crystal, symmetry, case, experiment, functional, remark, result
pyrochlore Nd2Zr2O7, -, -, -, PBE+D3, the highest of several, LO phonon frequency at Γ 652 cm^-1
Ag2CrO4, Pnma, -, formation enthalpy = -731.74 kJ/mol (298 K), r2SCAN, -, E_form -1.18 eV per atom
monoclinic KYbW2O8, C2/c, -, -, r2SCAN+D4, -, average volume per atom 12.8 Å3/atom
rhombohedral SnP2S6, R3, -, -, rVV10, -, E_form -0.29 eV per atom
orthorhombic V2C, Pbcn, -, volume = 10.99 Å³/atom (diffraction), rev-vdW-DF2, -, average volume per atom 10.8 Å3/atom
orthorhombic Ba5In4Te4S7, Imm2, based on the r²SCAN-rVV10 crystal structure, band gap = 2.13 eV (optical absorption edge), HISS, -, calculated direct gap Eg^dir 2.39 eV
aragonite CaCO3, Pnma, -, "formation enthalpy = -288.4 kcal/mol (aragonite, 298 K)", r2SCAN+D4, -, E_form -2.46 eV per atom
perovskite KMgF3, Pm-3m, -, bulk modulus = 75.1 GPa (adiabatic), RPBE, -, bulk modulus B 57 GPa